## ZrNbCN (I41md)
LDA results
volume per atom: 11 Å3/atom

## Ga-I
LDA results
volume per atom: 19 Å3/atom
experiment: volume 19.59 Å³/atom (diffraction)